Ba$_{2}$V$_{3}$O$_{9}$ (P2$_{1}$, no. 4), point defect $\mathrm{Cr_{V}}$ (site 3 of 3), site fraction 1/6 by hybrid DFT (HSE06) → theoretical widest gap near the Fermi level 2.621 eV, theoretical gap between filled and empty levels 2.621 eV, net spin moment of the cell 3 μB
InAl2P2As (P63mc), Ge substituting for As, 1 in 8 by DFT-LDA (remark: doubtful: the moment doesn't fit the electron count, so bands are partly filled on this k-mesh) → theoretical widest gap near the Fermi level 0.289 eV, theoretical gap between filled and empty levels 0.000 eV
KBaSb (P31m, no. 157), point defect $\mathrm{v_{Ba}}$ (q = 0), periodic cell with 27 atoms by DD-r²SCANH → theoretical widest gap near the Fermi level 1.215 eV, largest spin moment on one atom 0.377 μB
SiSSe (Cmmm) by DSH → theoretical widest gap near the Fermi level 3.775 eV, theoretical gap between filled and empty levels 3.775 eV
YOCl (R$\bar{3}$m, no. 166) by r²SCAN+D3(BJ)-ATM → theoretical widest gap near the Fermi level 4.824 eV, theoretical gap between filled and empty levels 4.824 eV
Mg$_{4}$B$_{15}$Ge (Cm, no. 8), middle dopant pair by r²SCAN+rVV10 → theoretical widest gap near the Fermi level 0.471 eV, theoretical gap between filled and empty levels 0.471 eV
MgS$_{2}$O$_{7}$ (P$\bar{1}$, no. 2), vanadium incorporated on the S sublattice (4-fold site), site fraction 1/8 by hybrid DFT (HSE06) → theoretical widest gap near the Fermi level 2.854 eV, theoretical gap between filled and empty levels 2.358 eV, net spin moment of the cell 1 μB, largest spin moment on one atom 0.756 μB
Ruddlesden-Popper Sr$_{2}$TiO$_{4}$, point defect $\mathrm{K_{Sr}}$, site fraction 1/10 by DFT (r2SCAN) → theoretical widest gap near the Fermi level 2.405 eV, theoretical gap between filled and empty levels 0.000 eV [measured: undoped Sr2TiO4 (I4/mmm): band gap = 3.52 eV (powder, 295 K, diffuse reflectance)]
ZnGa$_{2}$GeO$_{6}$ (P$\bar{3}$m1, no. 164), point defect $\mathrm{Ga_{Zn}}$ (q = 0), periodic cell with 40 atoms by hybrid DFT (HSE06) → theoretical widest gap near the Fermi level 2.557 eV, theoretical gap between filled and empty levels 0.000 eV
Sr$_{2}$ZnO$_{2}$I$_{2}$, point defect $\mathrm{Cl_{O}}$ in a sheet, site fraction 1/8 by r²SCAN+D4 → theoretical widest gap near the Fermi level 2.050 eV, theoretical gap between filled and empty levels 0.000 eV
soluble anhydrite (CaSO$_{4}$) (P6$_{4}$22, no. 181), point defect $\mathrm{Ta_{S}}$, site fraction 1/6 by DD-r²SCANH → theoretical widest gap near the Fermi level 6.288 eV, net spin moment of the cell 1 μB, largest spin moment on one atom 0.277 μB
titanite-type CaGe$_{2}$O$_{5}$ (C2/c, no. 15), point defect $\mathrm{Zn_{Ca}}$, site fraction 1/4 by DFT (r2SCAN) → theoretical widest gap near the Fermi level 3.189 eV, theoretical gap between filled and empty levels 3.189 eV
cuprite Cu$_{2}$O, point defect $\mathrm{Ge_{Cu}}$, with 3.12% germanium by hybrid DFT (HSE06) → theoretical widest gap near the Fermi level 1.290 eV, theoretical gap between filled and empty levels 0.000 eV [measured: undoped Cu2O (cuprite, Pn-3m): band gap = 2.2 eV]
CsAuI$_{4}$O$_{12}$ (C2, no. 5), point defect $\mathrm{v_{O}}$ (q = 0) (site 4 of 6), periodic cell with 36 atoms by B3LYP → theoretical widest gap near the Fermi level 2.587 eV, theoretical gap between filled and empty levels 2.587 eV [measured: undoped CsAuI4O12 (C2): band gap = 2.6 eV]
Cd7HgSe7Te (P3m1), neutral Se vacancy (site 5 of 7), 48-atom cell by DFT (r2SCAN) → theoretical widest gap near the Fermi level 0.367 eV, theoretical gap between filled and empty levels 0.367 eV
monoclinic BaCO3 (P21/m), neutral Cu interstitial, 40-atom cell by PBE0 → theoretical widest gap near the Fermi level 2.626 eV, theoretical gap between filled and empty levels 2.244 eV, net spin moment of the cell 1 μB, largest spin moment on one atom 0.311 μB
tetragonal SrHfO$_{3}$, point defect $\mathrm{Pt_{Hf}}$, with 25% platinum by GW (G₀W₀@r²SCAN) → theoretical widest gap near the Fermi level 3.948 eV, theoretical gap between filled and empty levels 3.948 eV [measured: undoped SrHfO3 (cubic perovskite, Pm-3m): band gap = 6.1 eV]
Zn3S2Se (P3m1), Bi substituting for Se, 1 in 4 by DFT (r2SCAN) (remark: doubtful: the moment doesn't fit the electron count, so bands are partly filled on this k-mesh) → theoretical widest gap near the Fermi level 0.402 eV, theoretical gap between filled and empty levels 0.000 eV
Bi$_{2}$Se$_{2}$ClI (P3m1, no. 156), point defect $\mathrm{Mg_{Bi}}$ (6-fold site), site fraction 1/8 by vdW-DF3-opt1 → theoretical widest gap near the Fermi level 1.504 eV, theoretical gap between filled and empty levels 0.000 eV
LiMnO$_{4}$ (Cmcm, no. 63), point defect $\mathrm{Mg_{Li}}$, site fraction 1/8 by hybrid DFT (HSE06) → theoretical widest gap near the Fermi level 2.411 eV, theoretical gap between filled and empty levels 0.000 eV
Sr$_{3}$Al$_{2}$P$_{4}$ (C2/c, no. 15), point defect $\mathrm{Ge_{P}}$ (site 1 of 2), site fraction 1/16 by hybrid DFT (HSE06) → theoretical widest gap near the Fermi level 0.996 eV, theoretical gap between filled and empty levels 0.649 eV, net spin moment of the cell 1 μB, largest spin moment on one atom 0.272 μB
α-GaN by hybrid DFT (HSE06) → theoretical widest gap near the Fermi level 3.241 eV, theoretical gap between filled and empty levels 3.241 eV [measured: band gap = 3.4 eV (wurtzite, optical)]
RbKSn2Bi2 (#156), neutral antisite rubidium on the potassium sublattice, 24-atom cell by PBE0+SOC → theoretical widest gap near the Fermi level 0.374 eV, theoretical gap between filled and empty levels 0.374 eV
Sc$_{6}$InN$_{7}$ (R$\bar{3}$, no. 148), point defect $\mathrm{O_{i}}$ (q = 0), periodic cell with 28 atoms by M06-SX → theoretical widest gap near the Fermi level 2.483 eV, theoretical gap between filled and empty levels 2.483 eV
InGa$_{3}$S$_{4}$ (R3m, no. 160), point defect $\mathrm{Sn_{Ga}}$ (site 1 of 3), site fraction 1/12 by PBEsol+D3 (remark: doubtful: the moment doesn't fit the electron count, so bands are partly filled on this k-mesh) → theoretical widest gap near the Fermi level 0.568 eV, theoretical gap between filled and empty levels 0.000 eV
Sc2In3GaN6 (Pm), neutral In-on-Sc antisite (site 2 of 2), 24-atom cell by r²SCAN+D3(BJ)-ATM → theoretical widest gap near the Fermi level 0.942 eV, theoretical gap between filled and empty levels 0.942 eV
La$_{2}$PoH$_{4}$ (R$\bar{3}$m, no. 166), point defect $\mathrm{v_{Po}}$ (q = 0), periodic cell with 49 atoms by DFT (PBEsol) → theoretical widest gap near the Fermi level 1.157 eV, theoretical gap between filled and empty levels 0.315 eV
SrCaMo2O8 (I-4m2), Ta substituting for Mo (site 1 of 2), 1 in 8 by DFT (PBEsol) → theoretical widest gap near the Fermi level 3.706 eV, theoretical gap between filled and empty levels 0.085 eV
CsK$_{2}$YI$_{6}$ (R3, no. 146), point defect $\mathrm{Cs_{K}}$ (q = 0) (site 1 of 2), periodic cell with 30 atoms by hybrid DFT (HSE06) → theoretical widest gap near the Fermi level 4.560 eV, theoretical gap between filled and empty levels 4.560 eV
α-WO$_{3}$ (P4/ncc, no. 130), point defect $\mathrm{Ru_{W}}$, site fraction 1/8 by CAM-B3LYP (remark: doubtful: the run may have ended in a false, metastable or unconverged electronic or spin state) → theoretical widest gap near the Fermi level 1.053 eV, theoretical gap between filled and empty levels 0.000 eV [measured: undoped WO3 (P21/c): band gap = 2.6 eV]
HgZn3S4 (#31), boron replacing zinc (site 1 of 2), 8.33% B by DFT (r2SCAN) → theoretical widest gap near the Fermi level 1.645 eV, theoretical gap between filled and empty levels 0.000 eV
Mg$_{3}$ZnSn$_{2}$O$_{8}$ (Imm2, no. 44) by optB88-vdW → theoretical widest gap near the Fermi level 2.557 eV, theoretical gap between filled and empty levels 2.557 eV